{"formula": "InHgSc2", "sg": "Fm-3m, no. 225", "xc": "r2SCAN+SOC", "mean atomic volume [Å³/atom]": 22}
{"formula": "CuC2NH2I", "sg": "P-1, no. 2", "xc": "HSE06+D3", "mean atomic volume [Å³/atom]": 15}
{"formula": "Zr3TiSi4", "sg": "Cm", "xc": "PBEsol", "remark": "doubtful: it relaxed to a cell whose proportions differ from the given one's by over 8%", "mean atomic volume [Å³/atom]": 17}
{"formula": "Pb4S3Te", "sg": "Cmmm, no. 65", "xc": "LAK", "mean atomic volume [Å³/atom]": 30}
{"formula": "manganese aluminium boride MAB phase", "sg": "Cmmm, no. 65", "experimental value": "volume 9.35 Å³/atom (diffraction)", "xc": "MACE-MPA-0 (machine-learned potential)", "mean atomic volume [Å³/atom]": 9}
{"formula": "Al4Ru5W", "sg": "P4/mmm, no. 123", "xc": "SevenNet-l3i5 (machine-learned potential)", "mean atomic volume [Å³/atom]": 14}
{"formula": "L12 Rh3Ta", "sg": "Pm-3m, no. 221", "experimental value": "volume 14.38 Å³/atom (diffraction)", "xc": "r2SCAN", "mean atomic volume [Å³/atom]": 14}
{"formula": "BeSe2", "sg": "Pa-3", "xc": "PBEsol", "mean atomic volume [Å³/atom]": 17}
{"formula": "Mg2CdZnTe4", "sg": "P-4m2", "xc": "WC", "mean atomic volume [Å³/atom]": 33}
{"formula": "Ga4HgP4Se", "sg": "R3m, no. 160", "case": "ε_biax = -0.75% in the (0001) plane", "xc": "PBEsol", "mean atomic volume [Å³/atom]": 21}
{"formula": "SnCdAg2Se4", "sg": "I-42m, no. 121", "xc": "r2SCAN", "mean atomic volume [Å³/atom]": 28}
{"formula": "dilithium oxide (Li2O)", "sg": "Pnma, no. 62", "case": "+0.8% strain applied along the [100] axis", "experimental value": "unstrained Li2O (Fm-3m): volume 8.26 Å³/atom (diffraction)", "xc": "PET-OMAD-S (machine-learned potential)", "mean atomic volume [Å³/atom]": 8}
{"formula": "cubic Na3Sb", "sg": "Fm-3m", "case": "+0.75% biaxial strain in the (001) plane", "experimental value": "unstrained Na3Sb (P63/mmc): volume 29.48 Å³/atom (diffraction)", "xc": "PBEsol", "mean atomic volume [Å³/atom]": 26}
{"formula": "SnIn2CaO6", "sg": "R3, no. 146", "case": "P = 6 GPa", "xc": "r2SCAN+SOC", "mean atomic volume [Å³/atom]": 13}
{"formula": "HfSe2", "sg": "R-3m", "case": "+1.5% biaxial strain in the (0001) plane", "xc": "rev-vdW-DF2", "mean atomic volume [Å³/atom]": 26}
{"formula": "AlRbBr6", "sg": "P1, no. 1", "xc": "LDA", "mean atomic volume [Å³/atom]": 34}
{"formula": "Hf2SnSiO8", "sg": "C2/m, no. 12", "xc": "r2SCAN", "mean atomic volume [Å³/atom]": 11}
{"formula": "Hf2WPd", "sg": "P4/mmm", "case": "+3% uniaxial strain along [110]", "xc": "BEEF-vdW", "mean atomic volume [Å³/atom]": 19}
{"formula": "wurtzite boron monophosphide", "sg": "P63mc, no. 186", "experimental value": "BP (F-43m): volume 11.68 Å³/atom (diffraction)", "xc": "GFN1-xTB (tight binding)", "mean atomic volume [Å³/atom]": 12}
{"formula": "PbGe2Te3", "sg": "Cm, no. 8", "case": "ε_biax = -2% in the (001) plane", "xc": "r2SCAN", "mean atomic volume [Å³/atom]": 32}
{"formula": "ZnSb2Se", "sg": "R3m, no. 160", "xc": "optB88-vdW", "mean atomic volume [Å³/atom]": 30}
{"formula": "SnTa5", "sg": "Cmmm, no. 65", "xc": "PBEsol", "mean atomic volume [Å³/atom]": 18}
{"formula": "HgZnTe2", "sg": "I-42d", "xc": "N12", "mean atomic volume [Å³/atom]": 32}
{"formula": "AgAuPtTi", "sg": "I-4m2, no. 119", "xc": "HSE06", "mean atomic volume [Å³/atom]": 16}
{"formula": "RbLuO2", "sg": "R-3m, no. 166", "experimental value": "volume 15.98 Å³/atom (diffraction)", "xc": "N12", "mean atomic volume [Å³/atom]": 18}
{"formula": "Si3GeSn2", "sg": "Imm2", "xc": "HSE12", "mean atomic volume [Å³/atom]": 25}
{"formula": "AlZr6Mg", "sg": "P4/mmm, no. 123", "xc": "r2SCAN", "mean atomic volume [Å³/atom]": 22}
{"formula": "CuBa", "sg": "R-3m, no. 166", "xc": "rev-vdW-DF2", "mean atomic volume [Å³/atom]": 34}
{"formula": "silicon(IV) oxide (SiO2)", "sg": "R32, no. 155", "case": "P = 20 GPa", "experimental value": "SiO2 (P3221) at ambient pressure: volume 12.56 Å³/atom (diffraction)", "xc": "non-SCC DFTB (tight binding)", "mean atomic volume [Å³/atom]": 11}
{"formula": "AlGa3P4", "sg": "Pm, no. 6", "xc": "MACE-MPA-0 (machine-learned potential)", "mean atomic volume [Å³/atom]": 21}
{"formula": "InGa3BAs5", "sg": "R3m", "xc": "HSE06", "mean atomic volume [Å³/atom]": 22}
{"formula": "InAu3Sc4", "sg": "R-3m, no. 166", "case": "P = 4.5 GPa", "xc": "rMS-RPBEl", "mean atomic volume [Å³/atom]": 19}